Simulation summary

| formula | symmetry | case | theory | remark | result | measured |
|---|---|---|---|---|---|---|
| hexagonal boron nitride | - | +2.4% strain applied along the [1-100] axis | GFN1-xTB (tight binding) | - | volume per atom 9 Å3/atom | unstrained BN (P63/mmc): volume 9.04 Å³/atom (diffraction) |
| LaScV2O8 | I-4m2 | - | GGA-PBEsol | - | CBM effective mass 1.15 m0 | - |
| Pb4Sn2SeSTe4 | C2 | - | AM05 | - | formation energy -0.4 eV/atom | - |
| W3VC4 | P-6m2 | - | PET-OMat-S (machine-learned potential) | - | stiffness matrix element C44 198.4 GPa; VRH Poisson's ratio 0.233; aggregate compressional wave velocity V_P 7.092 km s⁻¹; v_t (polycrystal) 4.187 km s⁻¹; elastic-constant Debye temperature T_D 635.4 K | - |
| YSi2 | P6/mmm | - | vdW-DF-cx | without LO-TO splitting | maximum zone-center phonon frequency (no LO-TO splitting) 415 1/cm | - |
| MgLaNi2P2 | P-3m1 | - | PET-OMat-S (machine-learned potential) | - | volume per atom 16 Å3/atom | - |
| ZrSn2S2Se4 | P3m1 | -1.2% strain applied along the [0001] axis | MACE-MPA-0+D3(BJ) (machine-learned potential) | without LO-TO splitting | maximum zone-center phonon frequency (no LO-TO splitting) 309 1/cm | - |
| Ta2PtCu3 | R-3m | - | PET-OMat-S (machine-learned potential) | - | formation energy -0.1 eV/atom | - |